{"formula": "Ga3AlP3Sb", "sg": "Pmm2", "case": "on the lattice of Ga3AlAs3Sb", "xc": "DFT-r2SCAN", "reciprocal of the direction-averaged inverse hole effective mass [mₑ]": 0.174}
{"formula": "CdZrO₂Br₂", "sg": "P4mm", "case": "at a pressure of 2 GPa", "xc": "r²SCAN+rVV10", "computed energy band gap [eV]": 2.0}
{"formula": "GeSiCSn", "sg": "Pmm2", "case": "at a pressure of 3 GPa", "xc": "DFT-PBEsol", "computed energy band gap [eV]": 0.0}
{"formula": "Pb₂ZrSnO₆", "sg": "I4mm", "xc": "DFT (LDA)", "electron effective mass m* [mₑ]": 0.32}
{"formula": "RbBr2F", "sg": "P4/mmm", "xc": "DFT-PBEsol", "minimum optical phonon frequency ω_min at the Γ point (imaginary modes negative) [1/cm]": 45.04}
{"formula": "CuSn₂SbF₈", "sg": "P4mm", "xc": "DFT-HSE06", "computed E_g^dir [eV]": 3.801}
{"formula": "SrNi₂Ge₂", "sg": "I4/mmm", "case": "uniaxial strain ∥ [001]: +3%", "xc": "DFT-PBE", "lattice parameter a [Å]": 4.166, "lattice parameter c [Å]": 10.66, "ρ [g cm⁻³]": 6.290, "⟨d_NN⟩ [Å]": 2.566, "shortest center-to-vertex distance in the Sr coordination polyhedron [Å]": 3.312, "maximum distance from Sr to its first-shell neighbors [Å]": 3.814, "experiment": "unstrained SrNi2Ge2 (I4/mmm): a = 4.181, c = 10.251 Å (powder XRD)"}
{"formula": "Ta₂TiC₃", "sg": "P3̄m1", "xc": "DFT-PBE", "c-axis resistivity scaling figure of merit (ρ_0λ) [10⁻¹⁶ Ω m²]": 8.688}
{"formula": "Ta2V2TiC5", "sg": "I4/mmm", "xc": "SevenNet-l3i5 (machine-learned potential)", "minimum optical phonon frequency ω_min at the Γ point (imaginary modes negative) [1/cm]": 95.48}
{"formula": "Mo2S3Se", "sg": "P3m1", "case": "-3% uniaxial strain along [1-100]", "xc": "DFT (LDA)", "remark": "doubtful: it includes the strain energy of another functional's geometry", "E_strain [meV per atom]": 5.102}
{"formula": "NbTiO₄", "sg": "P2₁/c", "xc": "DFT-PBE", "computed energy band gap [eV]": 0.0}
{"formula": "SiIn", "sg": "F4̄3m", "xc": "DFT (LDA)", "N(E) within ~0.2 eV of E_F [states/eV per atom]": 0.701, "Fermi-surface average of v_F [10⁵ m/s]": 6.711}
{"formula": "Mg3Zn2Cd3Se8", "sg": "Pm", "case": "on the lattice of Mg3Zn2Cd3S8", "xc": "DFT-r2SCAN", "electron effective mass m* [mₑ]": 0.14}
{"formula": "YSc2In2N5", "sg": "Immm", "case": "+1.6% biaxial strain in the (001) plane, other dimensions held", "xc": "DFT-PBE", "computed E_g^dir [eV]": 0.924}
{"formula": "zirconium nitride", "sg": "P6₃/mmc", "case": "input structure in space group P63/mmc", "xc": "DFT-PBE", "remark": "doubtful", "Fermi-surface average of v_F [10⁵ m/s]": 4.635}
{"formula": "SnSiO4", "sg": "Cmmm", "case": "-1% biaxial strain in the (001) plane", "xc": "PET-MAD-S 1.6 (machine-learned potential)", "E_strain [meV per atom]": 2.828, "mean in-plane normal stress in the tension-positive convention [GPa]": -4.662}
{"formula": "ordered KCl₀.₅Br₀.₅", "sg": "R3̄m", "case": "(0001)-plane biaxial strain: +1.5%", "xc": "PET-OMat-S (machine-learned potential)", "minimum optical phonon frequency ω_min at the Γ point (imaginary modes negative) [1/cm]": 75.99}
{"formula": "WVSe2Te2", "case": "sheet, +1.5% uniaxial strain along a shortest lattice vector", "xc": "r²SCAN+rVV10", "N(E) within ~0.2 eV of E_F [states/eV per atom]": 0.478}
{"formula": "Al₂GaAs₃", "sg": "I4̄m2", "case": "+3% equibiaxial strain in (110), other strain components zero", "xc": "SCAN", "electron effective mass m* [mₑ]": 0.08}
{"formula": "In₅ScN₆", "sg": "Cm", "xc": "DFT-PBEsol", "reciprocal of the direction-averaged inverse hole effective mass [mₑ]": 0.238}
{"formula": "W₃O₈", "sg": "Cmmm", "case": "(001)-plane biaxial strain: +0.75%", "xc": "DFT-PBE", "volume per atom [Å³/atom]": 12}
{"formula": "GeHfN₂", "sg": "R3̄m", "xc": "rVV10", "remark": "without LO-TO splitting", "highest optical phonon frequency at Γ [1/cm]": 553}
{"formula": "rock-salt CsCl", "sg": "Fm-3m", "xc": "PBE+D3(BJ)", "computed E_g^dir [eV]": 5.004, "experiment": "CsCl (Pm-3m): band gap 8.3 eV"}
{"formula": "ZrNbCN", "sg": "P4/mmm", "case": "(001)-plane biaxial strain: +1.2%", "xc": "DFT-PBEsol", "volume per atom [Å³/atom]": 12}
{"formula": "Ta₄AlTe₄Se₄", "sg": "F4̄3m", "xc": "DFT-r2SCAN", "ρ [g cm⁻³]": 7.919, "⟨d_NN⟩ [Å]": 2.558, "lattice parameter a [Å]": 10.98, "avg. NN distance at the Al site (4 neighbors) [Å]": 2.579}
{"formula": "MnRuP₂", "sg": "P2₁/m", "case": "(100)-plane biaxial strain: -3%", "xc": "DFT-PBEsol", "N(E) within ~0.2 eV of E_F [states/eV per atom]": 0.402, "E_strain [meV per atom]": 29.98, "mean in-plane normal stress in the tension-positive convention [GPa]": -13.73}
{"formula": "In₂GaSbAs₂", "sg": "Imm2", "xc": "WC", "volume per atom [Å³/atom]": 29}
{"formula": "ordered Ge₀.₇₅Sn₀.₂₅", "sg": "R3m", "xc": "SevenNet-l3i5 (machine-learned potential)", "enthalpy of formation [eV per atom]": 0.0}
{"formula": "Ga₂Al₂AsSb₃", "sg": "R3m", "case": "-2.25% axial strain along [0001] at fixed cross-section", "xc": "DFT-r2SCAN", "remark": "without LO-TO splitting", "highest optical phonon frequency at Γ [1/cm]": 347}
{"formula": "TaHf₃Si₃Ge", "sg": "Pm", "xc": "DFT-PBEsol", "ρ [g cm⁻³]": 10.99, "⟨d_NN⟩ [Å]": 2.560, "lattice parameter a [Å]": 5.161, "b [Å]": 3.773, "lattice parameter c [Å]": 6.776, "cell angle beta (conventional cell) [degrees]": 90.62}
{"formula": "La2CH2", "sg": "I-4m2", "xc": "PET-OMat-S (machine-learned potential)", "volume per atom [Å³/atom]": 26}
{"formula": "HfZr₂S₆", "sg": "I4/mmm", "xc": "SCAN", "computed energy band gap [eV]": 0.0}